Simulation summary

When SnSi₄Ge₅ [#8] is calculated with GGA-PBE, the theoretical smallest direct gap is 0.512 eV.
When Sn3Zn2S5 [I4/mmm] is calculated with PBE+D3(BJ), the formation energy is -0.5 eV/atom.
We ran GGA-PBE on CdHgZnTe₃ [#156] (+0.8% uniaxial strain along [11-20]) and found that its mean transverse strain ε_trans is -0.264 %.
When BaSrF2Cl2 [R-3m] is calculated with GGA-PBEsol (remark: doubtful), the harmonic mean of the directional hole effective masses is 4.481 mₑ.
We ran PBE+SOC on HfTiNbN₃ [#156] and found that its average DOS within approximately ±0.2 eV of the Fermi level is 0.392 states/eV per atom.
When Ba₂NbSnO₆ [#123] is calculated with SevenNet-l3i5 (machine-learned potential), the G_VRH is 72.73 GPa, the aggregate Young's modulus Y (VRH) is 179.9 GPa, the second-order elastic constant C11 is 211.3 GPa, the second-order elastic constant C12 is 71.34 GPa, the second-order elastic constant C13 is 54.25 GPa and the second-order elastic constant C33 is 242.6 GPa.
When Ca3SiSe [P3m1] is calculated with MACE-MPA-0 (machine-learned potential), the formation energy is -0.8 eV/atom.
When Nb₃CoNi₄Si₄ [#6] is calculated with PET-OMat-S (machine-learned potential), the formation energy is -0.6 eV/atom.
We ran GGA-PBE on Sn2Hg2Se3Te [Pmmm] and found that its volume per atom is 27 Å^3/atom.
When wurtzite gallium phosphide [#186] is calculated with WC, the volume per atom is 20 Å^3/atom. When GaP (F-43m) is measured, the volume is 20.24 Å³/atom (diffraction).
When ZnS [P63/mmc] is calculated with GGA-PBEsol, the ρ is 5.054 g/cm3, the ⟨dNN⟩ is 2.520 Å, the lattice parameter a is 3.565 Å, the c-axis lattice parameter is 5.816 Å and the minimum distance from Zn to any other atom is 2.520 Å. As measured, ZnS (α, wurtzite, P63mc) has a density of 4.08 g/cm³.
We ran PET-OMAD-S (machine-learned potential) on MgGeN₂ (magnesium germanium nitride) [#14] (-2% biaxial strain in the (010) plane) and found that its total energy per atom referenced to zero strain is 5.588 meV/atom and its ⟨σ∥⟩ (tension positive) is -3.430 GPa.
We ran GGA-PBE on InNbO₄ (indium niobate) [#65] and found that its harmonic mean of the directional hole effective masses is 1.964 mₑ.
When beta-silicon nitride [#176] (+0.5% biaxial strain in the (0001) plane) is calculated with GGA-PBEsol, the lattice parameter a is 7.665 Å, the c-axis lattice parameter is 2.905 Å, the ρ is 3.152 g/cm3, the ⟨dNN⟩ is 1.741 Å, the shortest Si–neighbor distance in the first coordination shell is 1.740 Å and the distance from silicon to the furthest atom in its first coordination sphere is 1.747 Å. Measurements on unstrained Si3N4 (P63/m) find a = 7.602, c = 2.906 Å (150 K, diffraction). Measurements on unstrained Si3N4 (β, hexagonal, P63/m) find a density of 3.19 g/cm³ (theoretical density).
We ran GGA-PBE on dolomite-type CdMgC₂O₆ [#148] and found that its theoretical smallest direct gap is 4.612 eV.
When WCrP₂Cl₂ [#187] is calculated with r2SCAN meta-GGA, the average DOS within approximately ±0.2 eV of the Fermi level is 0.795 states/eV per atom.
When Ru₃PtRh₂ [#156] (-2% biaxial strain in the (0001) plane) is calculated with DFT-LDA, the volume per atom is 13 Å^3/atom.
When InAlN₂ [#166] is calculated with PET-OMat-S (machine-learned potential) (remark: without LO-TO splitting), the highest optical phonon frequency at Γ is 584 cm⁻¹.
We ran PBE+U on KFe₁₁O₁₇ [#160] and found that its largest local spin magnetic moment μ_spin is 4.290 μB.
We ran GGA-PBEsol on zinc-blende chromium antimonide and found that its formation energy is 0.8 eV/atom. Experiment gives CrSb (P63/mmc) a formation enthalpy of -5.999 kJ/mol (powder, 298 K, high-temperature direct synthesis calorimetry).
We ran GGA-PBE on CoNi₃Sn₄ [#146] and found that its average DOS within approximately ±0.2 eV of the Fermi level is 0.608 states/eV per atom, its G_VRH is 6.45 GPa, its aggregate Young's modulus Y (VRH) is 18.94 GPa, its second-order elastic constant C11 is 113.2 GPa, its second-order elastic constant C12 is 100.2 GPa and its second-order elastic constant C13 is 96.82 GPa.
When InGaAsSb [Cm] (+2% biaxial strain in the (010) plane) is calculated with PET-OMat-S (machine-learned potential), the total energy per atom referenced to zero strain is 6.480 meV/atom and the ⟨σ∥⟩ (tension positive) is 1.699 GPa.
When NaKNiF₄ [#107] (+1.2% biaxial strain in the (001) plane) is calculated with MACE-MPA-0 (machine-learned potential), the total energy per atom referenced to zero strain is 1.107 meV/atom and the ⟨σ∥⟩ (tension positive) is 0.974 GPa.
We ran GGA-PBEsol on Hf8Mo4CN3 [P-3m1] and found that its volume per atom is 15 Å^3/atom.